compound  symmetry  system  theory  remark  result  measured
tetragonal CuPdV2  #123  Zn replacing Cu, 1/8 substitution  HSE06  -  ΔE_sub -0.40 eV  -
tetragonal AuBa2O4  #139  -  HSE12s  -  calculated band-gap energy 0.00 eV  -
CsBC4N4  I41/a  -  r2SCAN  -  a-axis lattice constant 7.350 angstrom; cell length c 15.20 angstrom  a = 7.3 Å (X-ray diffraction)
cubic RhCoV6  #200  -  HSE06  -  Poisson's ratio (Hill) 0.282; aggregate compressional wave velocity VP 7.341 km s⁻¹; transverse wave speed cT in a polycrystalline solid 4.044 km s⁻¹; elastic Debye temperature θD 576.2 K  -
C40 CrSi2  #180  Co replacing Si, 1/18 substitution  PBEsol+DMFT  -  largest paramagnetic-state d-shell local moment at long times 0.583 μB; maximum equal-time d-shell moment 1.909 μB  -
tetragonal Al2ZnSc3  #123  -  PBEsol  -  electronic DOS in a window of about ±0.4 eV centered on the Fermi energy 0.569 states/eV per atom  -
tetragonal PaCl4  #141  -  PET-OMat-S (machine-learned potential)  -  V/N 27.5 Å³ per atom  volume 26.25 Å³/atom (diffraction)
hexagonal TaSe2  #187  two-dimensional structure, 4 monolayers  GAM  doubtful: the cells may differ in a second way, such as a distortion that only some of them made, so their differences needn't come from the stated change  work function φ 5.27 eV  TaSe2 (P63/mmc): work function 5.5 eV (film, 4 layers, in-situ ultraviolet photoemission)
cubic CsB3H3  #225  neutral Cs self-interstitial, 28-atom supercell  HSE06  doubtful  cell spin magnetic moment 0.500 μB; largest single-site spin moment (m_max) 0.016 μB  -
Mg3Cd2Zn3Se8  Pm  Hg substituting for Zn (site 2 of 3), 1 in 6  HSE06  -  calculated widest DOS gap near the Fermi level EF 2.117 eV; calculated occupied-unoccupied gap 2.117 eV  -
orthorhombic Zn5Ti2Si  #55  -  r2SCAN  -  formation energy per atom -0.34 eV atom⁻¹  -
rhombohedral Sn3In3Se8  #166  neutral He at an interstitial site, 28-atom supercell  r2SCAN+D3(BJ)  -  electronic DOS in a window of about ±0.4 eV centered on the Fermi energy 0.358 states/eV per atom  -
Y3ScO6  R-3  In substituting for Sc (site 1 of 2), 1 in 4  HSE06  -  a-axis lattice constant 9.436 angstrom; cell length c 10.99 angstrom; average nearest-neighbor distance at the 6-coordinate dopant site 2.153 angstrom; relative variation of the volume per atom 0.682 %  -
tetragonal CuKCs4O2Se  #123  neutral antisite Cu on the Se sublattice, 36-atom supercell  r2SCAN  -  average outward displacement of the defect's nearest neighbors 0.125 angstrom; largest host-atom relaxation distance 0.155 angstrom  -
orthorhombic In2BiAg2Au3  #69  -  HISS  -  V/N 20.4 Å³ per atom  -
tetragonal GaRuZrSc(110)  #99  6.9 Å thick layer  HSE06  -  work function φ 4.20 eV  -
orthorhombic Ga7CdMg  #44  -  PBEsol  -  V/N 18.3 Å³ per atom  -
CsNa2YBr6  R3  -  HSE06  -  a-axis lattice constant 7.662 angstrom; cell length c 21.14 angstrom  -
monoclinic CrTa2S5Se  #8  two-dimensional structure, 2 monolayers  HISS  doubtful  work function φ 5.90 eV  -
monoclinic Mo4S4Se3Te  #8  neutral antisite Te on the Mo sublattice (site 1 of 4), 24-site supercell, all Δμ = 0 relative to the elemental phases  MACE-MPA-0+D3(BJ) (machine-learned potential)  -  defect formation energy 4.53 eV  -
cubic Sn7Ru3  #229  Al replacing Sn (7-fold site), 1/28 substitution  HSE06  -  calculated occupied-unoccupied gap 0.000 eV  -
monoclinic La4N2O3  #12  -  PBEsol  -  formation energy per atom -2.44 eV atom⁻¹  -
PbCdSe2  P63mc  -  PET-OMat-S (machine-learned potential)  -  V/N 31.6 Å³ per atom  -
tetragonal MgSrBa2(110)  #123  18.3 Å thick layer  HSE06  doubtful  electronic DOS in a window of about ±0.2 eV centered on the Fermi energy 1.131 states/eV per atom  -